Computed values

Mg2Hg2SeTe3 (P3m1), keeping the Cd2Hg2SeTe3 lattice by DFT-PBEsol -> lowest zone-center optical phonon frequency (negative if imaginary) 21.08 cm^-1
YScPt (P4/nmm) by AM05 -> average volume per atom 22.5 Å³/atom
Li2Ga (Cmcm) by DFT (LDA) -> average volume per atom 14.1 Å³/atom; vs experiment: volume 15.83 Å³/atom (diffraction)
In2GaN3 (P-3m1) by PBEsol0 -> computed band-gap energy 2.11 eV
GaAlNP (R3m) by MN12-L -> computed band-gap energy 0.00 eV
NaNbSe2 (P6_3/mmc) by HSE06@PBE -> computed E_g^dir 1.659 eV
HgGa2S2Se2 (C2), +1.5% shear strain between [100] and [010] by DFT-HSE06 -> computed band-gap energy 2.15 eV
V4AgAlC2 (P-6m2) by MS2 -> near-Fermi-level density of states (DOS, window half-width ≈ 0.2 eV) 0.574 states/eV per atom
BaSrPt2Ga2Sn4 (Amm2) by DFT-HSE06 -> average volume per atom 24.7 Å³/atom
BaMgYWO6 (Cm) by DFT-HSE06 (remark: without LO-TO splitting) -> highest-frequency Γ mode without LO–TO splitting 798 cm^-1
Zn2GaPN4 (I-4) by PET-OMAD-S (machine-learned potential) -> average volume per atom 10.6 Å³/atom
tellurobismuthite (Bi2Te3), under uniaxial strain of -1.5% in the [11-20] direction by rev-vdW-DF2 -> average volume per atom 35.9 Å³/atom; vs experiment: unstrained Bi2Te3 (R-3m): volume 33.95 Å³/atom (diffraction)
C7Si (R3m) by r²SCAN+SOC -> ΔH_f 0.34 eV atom⁻¹
In2Al3P2Sb3 (R3m) by DFT-r2SCAN -> average volume per atom 27.8 Å³/atom
NbO (Pm-3m), under uniaxial strain of +1% in the [111] direction by DFT (LDA) -> near-Fermi-level density of states (DOS, window half-width ≈ 0.2 eV) 0.400 states/eV per atom, strain energy per atom 1.043 meV/atom, uniaxial stress (tension positive) 2.884 GPa
CdHgZn2Se3Te (P1) by DFT-r2SCAN -> hole effective mass (harmonic mean over directions) 0.181 m_e, max. Γ phonon freq. (computed cell) 208.8 cm^-1, Cd2Zn2Se3Te–Hg2Zn2Se3Te mixing energy (C2 endmembers as reference) 0.308 meV/atom
AlIn3Ge2S2 (C2) by DFT (LDA) (remark: doubtful: the gap is so narrow that the bands may be inverted) -> hole effective mass (harmonic mean over directions) 0.524 m_e
HfNi3 (Pm-3m), keeping the HfIr3 lattice by DFT-r2SCAN -> net magnetic moment μ 0.00 Bohr magnetons per atom
TiSi2C3 (Imm2) by DFT-PBEsol -> lowest zone-center optical phonon frequency (negative if imaginary) 210.7 cm^-1
Ir5GaAl4 (P4/mmm) by DFT-PBEsol -> C33 350.9 GPa, C44 117.7 GPa, Poisson's ratio (Hill) 0.329, longitudinal wave speed c_L in a polycrystal 5.146 km/s, transverse elastic wave velocity in the polycrystal 2.600 km/s, Debye characteristic temperature from elastic data 365.1 K
Mo2SSe2Te (P3m1) by rVV10 -> lowest zone-center optical phonon frequency (negative if imaginary) 23.14 cm^-1
NaMgBN2 (I-4m2) by ωB97X -> computed band-gap energy 7.37 eV
Cd4HgSeTe4 (I-4) by r²SCAN0+SOC -> computed E_g^dir 1.781 eV
Ra2SrHf2O7 (I4/mmm), keeping the Ba2SrHf2O7 lattice by PET-MAD-S 1.6 (machine-learned potential) (remark: without LO-TO splitting) -> highest-frequency Γ mode without LO–TO splitting 791 cm^-1